We ran optB86b-vdW on CaAlAs (space group I4/mmm) (remark: without LO-TO splitting) and found that its ω_max(Γ) is 258 cm^-1.
When orthorhombic Mo1 Nb2 Si6 (space group C222) is calculated with PBEsol (remark: without LO-TO splitting), the ω_max(Γ) is 418 cm^-1.
Experiment gives unstrained Pt3 V1 (Pm-3m) a volume of 14.59 Å³/atom (diffraction). We ran CHGNet 0.3.0 (machine-learned potential) on cubic Pt3 V1 (space group Pm-3m) (+3% strain applied along the [001] axis) and found that its volume per atom is 15 Å³ per atom.
When tetragonal Al1 La1 Li2 O4 (space group I-42m) ((110)-plane biaxial strain: +2.4%) is calculated with PBEsol, the calculated VBM–CBM gap is 4.6 eV.
When orthorhombic In1 Pr1 Se2 (space group Amm2) is calculated with HSE12s, the net spin moment is 0.5 μB per atom.
We ran r2SCAN-L on GePb2C2Sn (space group P3m1) and found that its N(E) within ~0.2 eV of E_F is 0.424 states/eV per atom.
When Cu3Au-type MnNi3 is calculated with LDA, the lowest optical phonon frequency at Γ (imaginary shown as negative) is 224.5 cm^-1.
We ran PET-OMat-S (machine-learned potential) on FePd2Cu (space group P4/mmm) (remark: without LO-TO splitting) and found that its ω_max(Γ) is 240 cm^-1.
We ran PET-OMat-S (machine-learned potential) on orthorhombic Al3 Rh1 Ru2 (space group Cmmm) and found that its lowest optical phonon frequency at Γ (imaginary shown as negative) is 120.8 cm^-1.
We ran LAK on cubic Ba2 Hf1 O6 Sc1 (space group Fm-3m) and found that its volume per atom is 15 Å³ per atom.
We ran LDA on tetragonal Co4 Ni1 Sc5 (space group P4/mmm) and found that its N(E) within ~0.2 eV of E_F is 0.665 states/eV per atom and its largest atomic spin magnetic moment is 0.003 Bohr magnetons.
When rhombohedral ordered KBa0.5Sr0.5I3 (space group R3) ((0001)-plane biaxial strain: -1.5%) is calculated with r2SCAN, the lowest optical phonon frequency at Γ (imaginary shown as negative) is 25.82 cm^-1, the mean high-frequency relative permittivity is 2.919, the mean long-wavelength refractive index is 1.708 and the birefringence (n_e − n_o) is 0.005.
When rhombohedral Ir3 Sc4 (space group R-3m) is calculated with LDA (remark: doubtful: it includes the strain energy of another functional's geometry), the E_form is -0.9 eV per atom.
When cubic Cu1 Pd1 Sn1 Zr1 (space group F-43m) is calculated with PBEsol, the lowest optical phonon frequency at Γ (imaginary shown as negative) is 110.3 cm^-1.
When orthorhombic Ir1 Ni1 W2 (space group Pmm2) (+3% strain applied along the [100] axis) is calculated with PET-OMat-S (machine-learned potential) (remark: without LO-TO splitting), the ω_max(Γ) is 206 cm^-1.
We ran LDA on orthorhombic Br1 Cs1 I3 Pb1 Rb1 (space group Imm2) and found that its calculated VBM–CBM gap is 1.8 eV.
When monoclinic Ag2 La2 O5 (space group C2/m) (biaxially strained by -4.5% in the (100) plane, cell otherwise fixed) is calculated with r2SCAN+D4, the N(E) within ~0.2 eV of E_F is 0.249 states/eV per atom, the strain energy is 71.55 meV atom⁻¹ and the mean in-plane stress (negative in compression) is -18.82 GPa.
We ran PBEsol on trigonal In1 Mg2 Rh3 (space group P-3m1) and found that its longitudinal wave speed c_L in a polycrystal is 5.353 km s⁻¹, its speed of sound (shear waves, polycrystal) is 2.944 km s⁻¹ and its Debye temperature derived from elastic moduli is 394.6 K.
When tetragonal C5 Si4 Ti1 (space group I-4m2) is calculated with r2SCAN, the volume per atom is 11 Å³ per atom.
We ran HSE06 on hexagonal Ga1 Na1 Si1 (space group P63/mmc) and found that its calculated lowest direct band-gap energy E_dir is 0.946 eV.
When orthorhombic cobalt digermanide (CoGe2) (space group Cmce) is calculated with HSE06, the lowest optical phonon frequency at Γ (imaginary shown as negative) is 120.3 cm^-1.
When orthorhombic Ag2 Al1 Ca2 (space group Immm) is calculated with PBEsol, the E_form is -0.3 eV per atom.
We ran rev-vdW-DF2 on monoclinic Sn2 Te6 Ti1 (space group C2/m) and found that its volume per atom is 32 Å³ per atom.
We ran r2SCAN on Ti4NbV3Si4 (space group I-42m) and found that its theoretical density is 5.103 g/cm^3, its mean nearest-neighbour distance is 2.555 Å, its a-axis lattice constant is 5.052 Å, its c lattice constant is 14.01 Å and its average nearest-neighbor distance at the 5-coordinate Ti site is 2.613 Å.
When tetragonal Ag2 Mg1 Sn1 Te4 (space group I-42m) is calculated with AM05 (remark: doubtful: the gap is so narrow that the bands may be crossed or inverted), the calculated lowest direct band-gap energy E_dir is 0.063 eV.
We ran rev-vdW-DF2 on CaAu2Te2 (space group P-3m1) and found that its c44 is 7.46 GPa, its isotropic Poisson ratio (VRH) is 0.336, its longitudinal wave speed c_L in a polycrystal is 2.643 km s⁻¹, its speed of sound (shear waves, polycrystal) is 1.313 km s⁻¹ and its Debye temperature derived from elastic moduli is 143.9 K.
When monoclinic Ge1 Li2 Pb1 S3 Se1 (space group Cm) is calculated with PET-OMat-S (machine-learned potential), the largest normal-mode wavenumber at the simulation cell's Brillouin-zone center is 373.4 cm^-1 and the mixing enthalpy with respect to I-42m Li2PbGeSe4 and I-42m Li2PbGeS4 is 1.893 meV atom⁻¹.
When trigonal S3 Se1 V1 W1 (space group P3m1) is calculated with r2SCAN+D3(BJ) (remark: without LO-TO splitting), the ω_max(Γ) is 434 cm^-1.
When trigonal Al4 As1 Ga2 Sb5 (space group P3m1) is calculated with PBEsol, the isotropic shear modulus μ (Hill approximation) is 31.01 GPa, the Hill-averaged Young's modulus is 78.41 GPa, the c11 is 102.0 GPa, the c12 is 34.89 GPa and the c13 is 29.11 GPa.
When K1 S2 Y1 (R-3m) is measured, the band gap is 4.01 eV (doped, band edge in photoluminescence excitation). When trigonal K1 S2 Y1 (space group P-3m1) is calculated with HISS, the calculated VBM–CBM gap is 3.9 eV.
When hexagonal C1 F1 O3 Rb1 Sr1 (space group P-6m2) ((10-10)-plane biaxial strain: +1%) is calculated with LDA, the strain energy is 0.960 meV atom⁻¹ and the mean in-plane stress (negative in compression) is 1.105 GPa.
When NaBrCl2 (space group P63/mmc) is calculated with PBEsol+D4, the calculated VBM–CBM gap is 1.9 eV.